Computed values

Formula  Symmetry  Case  measured  Method  Remark  Result
Zn3Hg3Se2S4  Cm  -  -  HISS  -  isotropic aggregate VS 1.995 km s⁻¹; Debye temperature (elastic) 232.9 K
tetragonal GeLuZr  P4/nmm  -  -  PET-OMAD-S (machine-learned potential)  -  mean atomic volume 21.4 Å^3/atom
tetragonal Ni₂PtW  I-4m2  -  -  HSE06  -  N(E) within ~0.2 eV of EF 0.445 states/eV per atom; ⟨vF⟩ 4.180 10⁵ m/s
monoclinic In₂SSe₅Y₂  Cm  uniaxially strained by -1.5% along [001]  -  DD-RSH-CAM  -  calculated E_gap 1.50 eV
orthorhombic Cd₂PbSe₃  Imm2  in the unit cell of PbCd₂S₃  -  DD-RSH-CAM  -  calculated E_gap 2.05 eV
Mg3BeO4  Cm  -  -  r²SCAN  -  density ρ 2.898 g cm⁻³; mean nearest-neighbour distance 1.805 Å; lattice parameter along the a axis 10.98 Å; b lattice parameter 3.189 Å; lattice constant c 5.479 Å; β (conventional cell) 119.4 deg
rhombohedral Ga₅In₂P₇  R3m  -  -  r²SCAN  -  directionally averaged hole effective mass (harmonic mean) 0.279 m_0
monoclinic Ge₂HfNbTaZr  C2/c  -  -  HSE06  -  N(E) within ~0.4 eV of EF 0.379 states/eV per atom; ΔH_mix relative to Zr₂TaNbGe₂ (Immm) and Hf₂TaNbGe₂ (Immm) 0.222 meV per atom
monoclinic MgPbS₂  C2/m  -  -  r2SCAN+rVV10  doubtful  CBM effective mass 0.32 m_0
Ti2TaW3  P3m1  -  -  r²SCAN  -  calculated E_gap 0.00 eV
Sc2HfInC  P4/mmm  +1% uniaxial strain along [110]  -  r²SCAN  -  average strain perpendicular to the loading direction -0.174 %
trigonal CNbW  P-3m1  -  -  PET-MAD-S 1.6 (machine-learned potential)  -  lowest optical phonon frequency at Γ (imaginary shown as negative) 60.80 1/cm
orthorhombic As₂CoLaNi  F222  -  -  PBEsol+SOC  -  calculated E_gap 0.00 eV
orthorhombic HfScZr₂  Cmmm  -  -  PBEsol  -  formation energy per atom 0.03 eV per atom
Fe2Co  P-3m1  +1.5% biaxial strain in the (0001) plane  -  PET-OMat-S (machine-learned potential)  -  lowest optical phonon frequency at Γ (imaginary shown as negative) 182.1 1/cm
tetragonal Cu₈Ru  I4/mmm  -  -  PBEsol+DMFT  -  largest local d moment surviving at long times in the paramagnet 0.420 μB; max. d-shell μ_inst 1.490 μB; quasiparticle mass renormalization 1.212
AlZnSn  P63mc  -  -  MS1  doubtful: it includes the strain energy of another functional's geometry  formation energy per atom 0.13 eV per atom
rhombohedral ordered Cd₀.₆Mg₀.₄Se  R3m  +2.4% shear deformation between [1-100] and [11-20]  -  HSE06  -  calculated minimum direct band gap 1.884 eV; strain energy Es 0.973 meV per atom; shear stress 0.465 GPa
tungstenite (tungsten disulfide)  P6₃/mmc  +2% isotropic strain within the (0001) plane  unstrained WS2 (P63/mmc): volume = 17.68 Å³/atom (diffraction)  vdW-DF3-opt1  -  mean atomic volume 18.4 Å^3/atom
orthorhombic GeHfMo  Pnma  uniaxially strained by +1% along [010]  -  PBEsol  -  mean atomic volume 16.8 Å^3/atom
monoclinic InNb₂S₈Sc  P2  -  -  r2SCAN+D3(BJ)-ATM  doubtful: the cell and its end members may not have kept one structure  ΔH_mix relative to ScNbS₄ (P2/c) and InNbS₄ (P2/c) 5.474 meV per atom
monoclinic thionyl chloride  P2₁/m  -  -  r2SCAN+D3(BJ)  -  lattice parameter along the a axis 4.327 Å; density ρ 2.031 g cm⁻³; mean nearest-neighbour distance 1.774 Å; β (conventional cell) 94.68 deg; min. Cl–1NN distance 2.108 Å; longest Cl–neighbour distance in the first coordination sphere 2.108 Å
monoclinic Fe₂Ni  C2/m  -  -  HSE12s  -  net magnetic moment μ 2.62 μB/atom
In2S3  I41md  -  In2S3 (β, I41/amd): band gap = 2.0 eV (direct)  DSH  -  calculated E_gap 3.76 eV
rhombohedral AlRu₂Ti  R-3m  in the unit cell of MnRu₂Al  -  r²SCAN  -  N(E) within ~0.4 eV of EF 0.754 states/eV per atom; frequency of the highest optical mode at Γ in the computed cell 363.3 1/cm
cubic AsLiRhSc  F-43m  -  -  PET-MAD-S 1.6 (machine-learned potential)  -  bulk modulus B0 124 GPa
Hg7Se6Te  R3m  at 2 GPa  -  HSE06  -  calculated E_gap 0.00 eV
tetragonal HfO₈TiZr₂  P-42m  (100) plane strained biaxially by +1%, remaining dimensions unchanged  -  PBEsol  -  calculated minimum direct band gap 3.409 eV
tetragonal Ba₂Ca₆La₃Sr  I4mm  -1.5% isotropic strain within the (110) plane  -  PBEsol  -  lowest optical phonon frequency at Γ (imaginary shown as negative) 32.32 1/cm
rhombohedral H₆Li₂MgZn  R3  at 6 GPa  -  PBEsol+D3  -  mean atomic volume 7.7 Å^3/atom
monoclinic Al₃AsIn₃P₅  Cm  in the unit cell of In₃Al₃P₅Sb  -  HISS  -  calculated E_gap 2.53 eV
In4Al2PSb5  P3m1  -  -  mBEEF  -  formation energy per atom -0.22 eV per atom